Simulation summary

With rev-vdW-DF2, we obtain for GeSb$_2$Te$_4$ (GST-124) (space group I$\bar{4}$m2, no. 119) an atomic volume of 32 Å3/atom.

Calculations on CrNbS$_4$ (space group Cmmm, no. 65) (NSP calculation) with GGA-PBE yield a density of states N(E) averaged over approximately E$_F$ ± 0.4 eV of 0.820 states/eV per atom.

Calculations on Cs$_3$CdBr$_5$ (space group I4/mcm, no. 140) with HSE yield a calculated bandgap energy of 4.3 eV.

Calculations on aphthitalite (K$_3$NaS$_2$O$_8$) (P = 7.5 GPa) with GLLB-SC (remark: doubtful) yield a harmonic average of the effective mass of holes over crystal directions of 4.400 m_0.

Calculations on a two-dimensional (2D) nanosheet of GaSe (gallium monoselenide) (keeping the GaS lattice) with PW91 yield an electron effective mass of 0.60 m_0.

Calculations on WTiO$_4$ (space group P2$_1$/c, no. 14) with GGA-PBE yield a density of states N(E) averaged over approximately E$_F$ ± 0.4 eV of 0.555 states/eV per atom.

Calculations on HfZrO4 (space group Pc) (+1% uniaxial strain along [010]) with GGA-PBE yield a maximum first-shell Zr–neighbour separation r$_{max}$ of 2.296 Å.

Calculations on orthorhombic MgSiN2 (space group Pna21) (-3% biaxial strain in the (100) plane) with GGA-PBE yield a harmonic average of the effective mass of holes over crystal directions of 1.325 m_0.

With GFN1-xTB (tight binding), we obtain for SnGe (space group Cm, no. 8) (-0.5% (001) biaxial strain) an atomic volume of 20 Å3/atom.

With r²SCAN, we obtain for TiSi$_3$O$_8$ (space group P3m1, no. 156) (+4.5% (10$\bar{1}$0) biaxial strain) an atomic volume of 19 Å3/atom.

With GGA-PBEsol, we obtain for a 2D sheet of ordered Mg0.5Cd0.5Cl2 (remark: without LO-TO splitting) a maximum zone-center phonon frequency (no LO-TO splitting) of 331 cm⁻¹.

With r²SCAN, we obtain for NaFeNb$_2$O$_6$ (space group P4/mmm, no. 123) (P = 2.5 GPa) a density of states N(E) averaged over approximately E$_F$ ± 0.2 eV of 0.357 states/eV per atom, a spin polarization P close to the Fermi level of -58.73 % and a maximum site-projected spin moment of 3.298 μB.

Calculations on SnGe$_2$Si$_3$N$_8$ (space group Pm, no. 6) (P = 10 GPa) with r²SCAN (remark: without LO-TO splitting) yield a maximum zone-center phonon frequency (no LO-TO splitting) of 1057 cm⁻¹.

With GGA-PBEsol, we obtain for CoRu$_3$Ni$_2$Si$_3$ (space group I$\bar{4}$m2, no. 119) a formation energy from the elements of 0.0 eV per atom.

Calculations on a two-dimensional (2D) nanosheet of In$_2$Ga$_2$Se$_3$Te (under an in-plane biaxial strain of +3%) with r²SCAN (remark: doubtful) yield a VBM depth below vacuum of 5.8 eV.

With GGA-PBEsol, we obtain for LiCdAuSn (space group F-43m) (remark: without LO-TO splitting) a maximum zone-center phonon frequency (no LO-TO splitting) of 255 cm⁻¹.

With GGA-PBEsol, we obtain for W$_3$MoO$_{12}$ (space group Pmm2, no. 25) (+1.6% (001) biaxial strain) (remark: without LO-TO splitting) a maximum zone-center phonon frequency (no LO-TO splitting) of 967 cm⁻¹.

Calculations on Pt4SiGe3 (space group Pm) with WC yield a calculated bandgap energy of 0.0 eV.

With LDA (VWN)+U, we obtain for a two-dimensional (2D) nanosheet of CoCl$_2$ (cobaltous chloride) (uniaxial ε = +1% along the shortest lattice translation) a maximum site-projected spin moment of 2.663 μB.

With GGA-PBEsol, we obtain for CdSnO$_3$ (cadmium metastannate) (space group C2/m, no. 12) a shortest Sn nearest-neighbor distance of 1.968 Å.

Calculations on HgCd$_7$S$_6$Se$_2$ (space group Cm, no. 8) with GGA-PBE yield a calculated bandgap energy of 0.6 eV.

Calculations on LiBaLaTeO6 (space group F-43m) with HSE06@PBE yield a calculated bandgap energy of 5.7 eV.

Calculations on BeS2 (space group Cccm) (+3% biaxial strain in the (001) plane) with PET-OMat-S (machine-learned potential) yield an atomic volume of 22 Å3/atom.

With PW91, we obtain for EuTiO3 (space group Pm-3m) (+2.4% biaxial strain in the (110) plane) a total magnetic moment per atom of 1.4 Bohr magnetons per atom. When unstrained EuTiO3 (perovskite, slightly tetragonal at low temperature, I4/mcm) is measured, the saturation moment per atom is 1.346 μB (powder, SQUID magnetometry).

Calculations on In$_2$NP (space group Pmc2$_1$, no. 26) (uniaxial strain ε = +1% along [100]) with GGA-PBEsol yield a lattice parameter along the a axis of 3.868 Å, a unit-cell edge length b of 6.619 Å, a cell parameter along the c axis of 6.254 Å, a density of 5.696 g/cm3, a mean nearest-neighbor separation of 2.269 Å and a minimum first-shell coordination distance d$_{min}$ of In of 2.173 Å.

With rigid-ion Morse (force field), we obtain for monoclinic zirconium(IV) oxide (space group P2$_1$/c, no. 14) a bulk modulus B of 196 GPa. Experimentally, it has a bulk modulus of 210 GPa (ZrO2 type, 7-coordinated).

Calculations on CdZnS$_2$ (space group P$\bar{6}$m2, no. 187) (input structure in space group P$\bar{6}$m2) with DFT-LDA yield an atomic volume of 21 Å3/atom.

Calculations on PdCo$_5$ (space group P$\bar{6}$m2, no. 187) with EAM (force field) yield an isotropic shear modulus μ (Hill approximation) of 57.98 GPa, a Young's modulus (Voigt–Reuss–Hill average) of 157.2 GPa, a stiffness matrix element C11 of 257.2 GPa, a stiffness matrix element C12 of 158.6 GPa, a stiffness matrix element C13 of 124.5 GPa and a stiffness matrix element C33 of 304.0 GPa.

With GFN1-xTB (tight binding), we obtain for InN (indium mononitride) (under uniaxial strain of -1.5% in the [0001] direction, other dimensions fixed) a strain energy of 1.625 meV atom⁻¹ and a uniaxial stress (+ tensile, − compressive) of -2.016 GPa.

Calculations on Hf2ZrC3 (space group Immm) with GGA-PBE yield an atomic volume of 13 Å3/atom.

With GGA-PBEsol, we obtain for PbZnSe$_2$ (space group R$\bar{3}$m, no. 166) (P = 1 GPa) an atomic volume of 23 Å3/atom.

With rev-vdW-DF2, we obtain for WHfSSe$_3$ (space group P3m1, no. 156) (keeping the WMoSSe$_3$ lattice) a density of states N(E) averaged over approximately E$_F$ ± 0.2 eV of 0.332 states/eV per atom.